Calculated properties

When Al₁₀MgO₁₆ (R3m) is calculated with r2SCAN meta-GGA, the orientation-averaged linear expansion coefficient α(300 K) is 5.0 ppm/°C, the mean coefficient of linear thermal expansion from 300 to 1000 K is 7.0 ppm/°C, the full-QHA average linear expansion coefficient α at 300 K is 5.1 ppm/°C, the thermodynamic Gruneisen parameter (300 K) is 1.07, the isochoric temperature derivative of pressure at 300 K is 3.0 MPa/K and the ZPE-induced relative change in equilibrium volume is 0.90 % of volume.
When B1 lead sulfide is calculated with r2SCAN+rVV10, the orientation-averaged linear expansion coefficient α(300 K) is 22.0 ppm/°C, the thermodynamic Gruneisen parameter (300 K) is 2.56, the isochoric temperature derivative of pressure at 300 K is 3.9 MPa/K, the ZPE-induced relative change in equilibrium volume is 0.47 % of volume, the equilibrium volume at 300 K is 26.76 Å3/atom and the density at 300 K is 7.42 g/cm3. In the lab, it shows a linear thermal expansion coefficient of 20.3 10⁻⁶/K (cubic), a Grüneisen parameter of 1.9 (polycrystal, 340 K, approximate value), a volume of 26.06 Å³/atom (250 K, diffraction) and a density of 7.5 g/cm³ (cubic).
We ran r2SCAN meta-GGA on stannite-type Cu₂HgSe₄Sn and found that its orientation-averaged linear expansion coefficient α(300 K) is 9.7 ppm/°C, its mean coefficient of linear thermal expansion from 300 to 1000 K is 10.2 ppm/°C, its full-QHA average linear expansion coefficient α at 300 K is 10.3 ppm/°C, its electronic contribution to the CTE is 0.1 ppm/°C, its thermodynamic Gruneisen parameter (300 K) is 1.07 and its isochoric temperature derivative of pressure at 300 K is 1.7 MPa/K.
We ran r2SCAN meta-GGA on rhombohedral barium titanate and found that its orientation-averaged linear expansion coefficient α(300 K) is 9.9 ppm/°C, its mean coefficient of linear thermal expansion from 300 to 1000 K is 10.3 ppm/°C, its full-QHA average linear expansion coefficient α at 300 K is 10.8 ppm/°C, its thermodynamic Gruneisen parameter (300 K) is 1.31, its isochoric temperature derivative of pressure at 300 K is 3.3 MPa/K and its ZPE-induced relative change in equilibrium volume is 0.39 % of volume. Measurements on BaTiO3 (phase not stated) find a linear thermal expansion coefficient of 10 10⁻⁶/K (273 to 1273 K, mean linear). Measurements on BaTiO3 (tetragonal perovskite, P4mm) find a Grüneisen parameter of 1 (293 K).
We ran r2SCAN meta-GGA on CGeV₃ (Cmcm) and found that its orientation-averaged linear expansion coefficient α(300 K) is 8.6 ppm/°C, its full-QHA average linear expansion coefficient α at 300 K is 9.2 ppm/°C, its electronic contribution to the CTE is 0.2 ppm/°C, its thermodynamic Gruneisen parameter (300 K) is 1.80, its isochoric temperature derivative of pressure at 300 K is 5.2 MPa/K and its ZPE-induced relative change in equilibrium volume is 0.58 % of volume.
When beta-tungsten monoboride (Cmcm) is calculated with r2SCAN meta-GGA, the orientation-averaged linear expansion coefficient α(300 K) is 5.6 ppm/°C, the mean coefficient of linear thermal expansion from 300 to 1000 K is 6.7 ppm/°C, the full-QHA average linear expansion coefficient α at 300 K is 5.7 ppm/°C, the thermodynamic Gruneisen parameter (300 K) is 1.94, the isochoric temperature derivative of pressure at 300 K is 5.9 MPa/K and the ZPE-induced relative change in equilibrium volume is 0.52 % of volume. Measurements on WB (I41/amd) find a linear thermal expansion coefficient of 6.9 10⁻⁶/K (293 to 2478 K, approximate).
We ran r2SCAN+rVV10 on tungsten sulfoselenide (P6̄m2) and found that its orientation-averaged linear expansion coefficient α(300 K) is 7.2 ppm/°C, its mean coefficient of linear thermal expansion from 300 to 1000 K is 7.7 ppm/°C, its full-QHA average linear expansion coefficient α at 300 K is 7.6 ppm/°C, its thermodynamic Gruneisen parameter (300 K) is 0.45, its isochoric temperature derivative of pressure at 300 K is 0.85 MPa/K and its ZPE-induced relative change in equilibrium volume is 0.31 % of volume.
When Hf₃N₄Ti (Pm3̄m) is calculated with r2SCAN meta-GGA, the orientation-averaged linear expansion coefficient α(300 K) is 6.4 ppm/°C, the mean coefficient of linear thermal expansion from 300 to 1000 K is 7.6 ppm/°C, the full-QHA average linear expansion coefficient α at 300 K is 6.6 ppm/°C, the electronic contribution to the CTE is 0.1 ppm/°C, the thermodynamic Gruneisen parameter (300 K) is 1.72 and the isochoric temperature derivative of pressure at 300 K is 5.1 MPa/K.